Simulation summary

| Compound | Space group | Case | Method | Result | experiment |
|---|---|---|---|---|---|
| ordered CdSnP1.5Sb0.5 | C2, No. 5 | - | r2SCAN meta-GGA | average distance d_avg from Sn to the 4 nearest atoms 2.602 angstrom | - |
| ZrSe2 | P63mc | sheet, 1 layer | rev-vdW-DF2 | conduction band minimum below the vacuum level 5.3 eV | ZrSe2 (P-3m1): electron affinity 5.02 eV ((001) face, photoemission threshold minus known band gap) |
| BaCuGe3 | I4mm, No. 107 | Sr_Ba center, 1 of 5 replaced | r2SCAN meta-GGA | substitution energy 0.1 eV | - |
| ordered CoSi0.5Ge1.5 | Pn-3m, No. 224 | - | r2SCAN meta-GGA | compression modulus 142 GPa | - |